Crystal	Space group	System	experimental value	Functional	Remark	Formation energy [eV per atom]
As4Mo5	I4/m	-	-	DFT (PBE)	-	-0.28
CoF4In	P-43m	-	-	DFT (PBE)	-	-1.77
Sn3SiS8	P-3m1	-	-	PBE+D3(BJ)	-	-0.52
BN2Sc	R3	-	-	PET-MAD-S 1.6 (machine-learned potential)	doubtful: it includes the strain energy of another functional's geometry	-1.25
Al6N5P	Cm	-	-	PET-OMat-S (machine-learned potential)	-	-1.14
Al2InN6Sc3	P31m	-	-	rev-vdW-DF2	-	-1.46
IrNbPtW5	Pmm2	-	-	vdW-DF-cx	-	-0.06
CGeMg4	P4/mmm	-	-	DFT (PBEsol)	-	0.11
Si3Ge2Sn	Imm2	-	-	DFT (r2SCAN)	-	0.08
CrSi2	P6422	-	formation enthalpy -23.1 kcal/mol (298 K)	DFT (PBEsol)	doubtful: it includes the strain energy of another functional's geometry	-0.46
ordered Ge0.5Si0.5SSe	P1	P1 ordering, 58% unlike pairs	-	PET-OMAD-S (machine-learned potential)	-	-0.41
CoMnTe	F-43m	-	-	revTPSS	-	-0.10
Cu2S4SnZn	I-42m	-	Cu2S4SnZn (I-4): formation enthalpy -467.6 kJ/mol, or -0.6058 eV/atom	PET-MAD-S 1.6 (machine-learned potential)	-	-0.60
Ge3Si3VW2	I4mm	-	-	MS2	doubtful: it includes the strain energy of another functional's geometry	-0.16
ordered Nb0.25Ta0.75Si	Pmm2	-	-	DFT (PBEsol)	doubtful: it includes the strain energy of another functional's geometry	-0.36
MgZnW2O8	P2	-	-	DFT (r2SCAN)	doubtful: it includes the strain energy of another functional's geometry	-2.41